According to PBEsol, a neutral La vacancy (next to 12 La) in MgLa7 [Fm-3m] (32-atom cell, Mg-rich) has an E_f of 1.79 eV.

According to HSE06, a (110)-oriented cubic ZrIr2Zn surface [Fm-3m, no. 225] (d_slab = 6.6 Å) has an E_vac − E_F of 4.45 eV.

According to PBEsol+D3(BJ), a (11-20)-oriented trigonal RbGeSbBr6 surface [P312, no. 149] (d_slab = 10.8 Å) has a VBM depth below vacuum of 6.03 eV.

According to PET-OMat-S (machine-learned potential), orthorhombic Pt6Pd5Ga [Immm, no. 71] (remark: without LO-TO splitting) has a highest Γ-point phonon frequency of 198 cm-1.

According to r2SCAN+SOC, the neutral point defect V(Sn) (next to 2 S and 4 Te) in monoclinic HfSnS2Te2 [Cm, no. 8] (vs. pure elements, 36 atoms/cell) (remark: doubtful: it includes the strain energy of another functional's geometry) has an E_f of 1.72 eV.

At the HSE06 level, the point defect P(O) (next to 4 Gd) in Gd2Ti2O7 pyrochlore (1 out of 28) shows a calculated energy gap between occupied and unoccupied states of 1.571 eV, a net spin magnetic moment per cell of 57 μB and a highest spin moment of any atom of 6.891 μB.

According to PET-OMat-S (machine-learned potential), Ba substituting for Sr (4-fold site) in Sr3Mg2 [P4/mbm] (1 in 18) has a substitution energy of 0.07 eV.

At the HSE06 level, a (0001)-oriented rhombohedral PdAu12In6 surface [R-3, no. 148] (d_slab = 8.0 Å) (remark: doubtful: it includes the strain energy of another functional's geometry) shows a specific surface energy of 0.53 J/m^2.

At the HSE12s level, a (010)-oriented monoclinic Ca5MgS6 surface [C2/m, no. 12] (d_slab = 11.8 Å) shows an electron affinity of 1.65 eV.

At the rMS-RPBEl level, a (10-10)-oriented rhombohedral Mg4NiAu2 surface [R-3m, no. 166] (d_slab = 3.9 Å) (remark: doubtful: it includes the strain energy of another functional's geometry) shows a specific surface energy of 1.06 J/m^2.

According to BLYP, the (010) surface of Fe5PtPdNi3 [Amm2] (7.2 Å film) has a density of states within about 0.2 eV of the Fermi energy of 0.983 states/eV per atom, a spin polarization P close to the Fermi level of -65.41 % and a highest spin moment of any atom of 3.027 μB.

According to r2SCAN, the neutral point defect V(Co) in tetragonal CoAgCu6 [P4/mmm, no. 123] (supercell size: 32 atoms) has a density of states within about 0.4 eV of the Fermi energy of 0.353 states/eV per atom, a spin polarization P close to the Fermi level of -16.57 %, a net spin magnetic moment per cell of 5.528 μB and a highest spin moment of any atom of 1.903 μB.

At the PBEsol level, the (11-20) surface of ZrNb3Al2C2 [P3m1] (4.7 Å film) shows a density of states within about 0.2 eV of the Fermi energy of 0.714 states/eV per atom.

At the HISS level, a neutral Se-on-Ni antisite (4-fold site) in AgNi5Se8 [I-4m2] (28-atom cell) shows a density of states within about 0.4 eV of the Fermi energy of 0.385 states/eV per atom.

According to PBEsol, stannite-type Cu2ZnSnS4 (remark: doubtful: the result may have an error that comes from the set-up or the analysis) has a calculated max. energy gap near E_F of 0.216 eV.

According to MS1, a (0001) film of Sc4Co2Au (about 14 Å thick (on the ordered crystal's own axes)) has an E_vac − E_F of 2.66 eV.

At the HSE06 level, rhombohedral Au12InSi [R-3, no. 148] (remark: doubtful: it includes the strain energy of another functional's geometry) shows a formation enthalpy of 0.02 eV/atom.

According to r2SCAN, the neutral point defect v(O) (site 1 of 3) in monoclinic Hf3VO8 [C2/m, no. 12] (vs. pure elements, 36 atoms/cell) has an E_f of 4.90 eV.

At the vdW-DF-C09 level, N substituting for O (site 4 of 4) in Sc2TaNbO8 [C2] (1 in 32) (remark: doubtful: it includes the strain energy of another functional's geometry) shows a substitution energy of 5.15 eV.

According to r2SCAN, a (010)-oriented monoclinic Sc2Ge2Te5 surface [Cm, no. 8] (d_slab = 11.7 Å) has an average nearest-neighbor distance of 2.788 angstrom, a film thickness measured between the outermost atomic centers of 9.681 angstrom and a separation of the closest pair of atoms of 2.734 angstrom.

According to r2SCAN, a (110)-oriented tetragonal TiPd2Zn3 surface [P4mm, no. 99] (d_slab = 9.0 Å) has an average nearest-neighbor distance of 2.601 angstrom, a film thickness measured between the outermost atomic centers of 7.094 angstrom and a separation of the closest pair of atoms of 2.547 angstrom.

At the BEEF-vdW level, monoclinic Rh2In5 [C2/m, no. 12] shows a density of states within about 0.2 eV of the Fermi energy of 0.312 states/eV per atom.

At the r2SCAN level, orthorhombic In2Se [Cmcm, no. 63] shows a formation enthalpy of -0.40 eV/atom.

According to WC, orthorhombic W4NbMoGe4Si8 [Amm2, no. 38] (remark: doubtful: it includes the strain energy of another functional's geometry) has a mixing enthalpy with respect to Fmm2 W2MoGe2Si4 and Fmm2 W2NbGe2Si4 of 0.880 meV atom⁻¹.

At the r2SCAN+rVV10 level, hexagonal MnGe [P6/mmm, no. 191] shows a density of states within about 0.2 eV of the Fermi energy of 0.312 states/eV per atom, a spin polarization P close to the Fermi level of -27.36 % and a highest spin moment of any atom of 2.473 μB. Measurements on MnGe (P213) find an ordered moment of 1.81 μB (for Mn, in a model of a helix of constant moment, at 1.8 K, by neutron diffraction, on a powder).

According to HSE06, the neutral point defect V(Ga) (site 1 of 3) in monoclinic InGa5AsSb5 [P2, no. 3] (vs. pure elements, 24 atoms/cell) (remark: doubtful: it includes the strain energy of another functional's geometry) has an E_f of 2.93 eV.

At the HISS level, monoclinic Sr3Ca3Sn10 [C2, no. 5] shows a calculated band gap of 0.00 eV.

According to r2SCAN, the (11-20) surface of Be2Hf [P6/mmm] (11.3 Å film) has a density of states within about 0.2 eV of the Fermi energy of 0.818 states/eV per atom.

At the r2SCAN+rVV10 level, a (001)-oriented monoclinic Pt6Ni2Al surface [C2/m, no. 12] (d_slab = 7.7 Å) shows a calculated band gap of 0.00 eV.

At the r2SCAN level, the point defect P(Te) in cubic Nb3Te [Pm-3n, no. 223] (1 out of 8) shows a substitution energy of -0.92 eV.

According to r2SCAN, a (101)-oriented tetragonal PdAuIn4 surface [P4/mmm, no. 123] (d_slab = 3.7 Å) (remark: doubtful) has a density of states within about 0.2 eV of the Fermi energy of 0.493 states/eV per atom.

At the r2SCAN level, the neutral point defect V(Mg) (site 1 of 3) in trigonal Mg3Zn5S7Se [P3m1, no. 156] (supercell size: 48 atoms) (remark: doubtful: the moment doesn't fit the electron count, so bands are partly filled on this k-mesh) shows a net spin magnetic moment per cell of 1.75 μB and a highest spin moment of any atom of 0.237 μB.